DFT results

ZnMg₂HgSeTe₃ in Amm2, orthorhombic by MACE-MPA-0 (machine-learned potential) → bulk elastic modulus 37 GPa
CaTi2O4-type magnesium aluminium oxide by SCAN (remark: doubtful: it includes the strain energy of another functional's geometry) → relative energy E_rel (reference: Fd3̄m structure) 96.93 meV/atom
SnGeO₄ in I4̄m2, tetragonal, ε_biax = +2% in the (001) plane by DFT-HSE06 → calculated minimum vertical band gap 3.670 eV
GaMo₆Si in Pm3̄, cubic by DFT-PBEsol → lowest zone-center optical phonon frequency (negative if imaginary) 151.7 1/cm, dimensionless electron–phonon coupling λel-ph 0.416, electron MFP at room temperature 6.362 nm
PdNi₂Cr in P4/mmm, tetragonal by DFT-PBEsol → longitudinal sound velocity vl (polycrystalline) 6.036 km/s, transverse sound velocity vt of the polycrystalline aggregate 3.303 km/s, θD from the mean sound velocity 480.6 K
ZrLiNaSe₃ in C2/m, monoclinic, ε_biax = -1.6% in the (001) plane by DFT-r2SCAN → average volume per atom 22.0 Å³ per atom
Ca₂Sr₂I₃Br₅ in Cm, monoclinic by r2SCAN+D3(BJ) → formation energy -2.39 eV/atom
MgAuPd in I4mm, tetragonal by LAK → formation energy -0.49 eV/atom
Ga₂Pd₂MgCa in P3̄m1, trigonal by DFT-HSE06 → calculated energy gap 0.00 eV
1T-palladium diselenide in P3̄m1, trigonal, under 20 GPa pressure by DFT-PBEsol → average volume per atom 16.3 Å³ per atom; vs measured: PdSe2 (Pbca) at ambient pressure: volume = 21.20 Å³/atom (diffraction)
Pt₄GeSi in P4/mmm, tetragonal by r2SCAN-L → formation energy -0.50 eV/atom
AlIn₄Sb₅ in I4̄m2, tetragonal, +1.5% [110]/[001] shear strain by DFT-r2SCAN → lowest zone-center optical phonon frequency (negative if imaginary) 36.62 1/cm
CrV₃ in Immm, orthorhombic by MS-PBEl → N(E) within ~0.2 eV of EF 1.227 states/eV per atom, ⟨vF⟩ 3.265 10⁵ m/s
AlGaAsSb in Pmm2, orthorhombic by r2SCAN-L → formation energy -0.34 eV/atom
AlB₂P₂As in Imm2, orthorhombic, under biaxial strain of +1% in the (100) plane, other dimensions fixed by DFT-PBEsol (remark: doubtful: the gap is so narrow that the bands may be crossed or inverted) → calculated minimum vertical band gap 0.150 eV
Sr₂Cs₂AsSb in P4mm, tetragonal by r2SCAN+rVV10 → average volume per atom 43.8 Å³ per atom
Cd5ZnSe2S2Te2 in Cm by PET-MAD-S 1.6+D3(BJ) (machine-learned potential) → bulk elastic modulus 51 GPa
InCu₂W in P4/mmm, tetragonal by DFT-PBEsol → lowest zone-center optical phonon frequency (negative if imaginary) 89.30 1/cm
distrontium diphosphate in C2/m, monoclinic by r2SCAN+D4 (remark: doubtful) → directional harmonic mean hole mass ⟨1/mh*⟩⁻¹ 2.723 m_e
ZnGePAs in R3m, rhombohedral, under 4 GPa pressure by OFR2 → N(E) within ~0.2 eV of EF 0.057 states/eV per atom
Hg₃STe₂ in P6₃mc, hexagonal by PET-OMAD-S (machine-learned potential) (remark: without LO-TO splitting) → top zone-centre optical mode 248 1/cm
Al₂Pt₃Mo in P4/mmm, tetragonal by SevenNet-l3i5 (machine-learned potential) → bulk elastic modulus 179 GPa
InAuLi₂Cl₆ in R3, rhombohedral by rSCAN (remark: doubtful: it includes the strain energy of another functional's geometry) → formation energy -1.37 eV/atom
10H-zinc monosulfide, ε_biax = -2.4% in the (0001) plane by DFT-PBEsol → E_strained − E_unstrained 11.40 meV/atom, mean in-plane normal stress in the tension-positive convention -4.062 GPa
Sn₂Ru₂LaCa in P4mm, tetragonal by DFT-r2SCAN → N(E) within ~0.2 eV of EF 0.571 states/eV per atom, directionally averaged bare plasma frequency 2.395 eV, ωp (basal plane) 2.571 eV, c-axis Drude plasma frequency 1.999 eV, ρ × λ (directional average) 26.62 10⁻¹⁶ Ω m², basal-plane ρλ 23.52 10⁻¹⁶ Ω m²
Au₂Ti in I4/mmm, tetragonal, ε_biax = +2.4% in the (100) plane by MACE-MPA-0 (machine-learned potential) → average volume per atom 17.5 Å³ per atom; vs measured: unstrained Au2Ti (I4/mmm): volume = 16.74 Å³/atom (diffraction)
Zn₄Ag₂Au₄SrBa in C2/m, monoclinic, under 1.5 GPa pressure by PET-OMAD-S (machine-learned potential) → average volume per atom 20.2 Å³ per atom
Al₃Ir₂Mn in P4/mmm, tetragonal by DFT-PBEsol → transverse sound velocity vt of the polycrystalline aggregate 3.222 km/s, θD from the mean sound velocity 453.7 K
yttrium monosilicide in P2₁/m, monoclinic by DFT-r2SCAN → θD from the mean sound velocity 467.9 K
ZnCd₄Se₂Te₃ in R3m, rhombohedral by DFT-HSE06 → formation energy -0.63 eV/atom
OsLaH₆ in R3̄m, rhombohedral by MACE-MPA-0 (machine-learned potential) (remark: doubtful: it relaxed to a cell whose proportions differ from the given one's by over 8%) → bulk elastic modulus 62 GPa
Ca3TaN3 in Cmcm by DFT-r2SCAN → a-axis length 8.743 Å, unit-cell parameter b 10.64 Å, c-axis lattice parameter 5.138 Å, D_calc 4.771 g/cm³, ⟨dNN⟩ 2.158 Å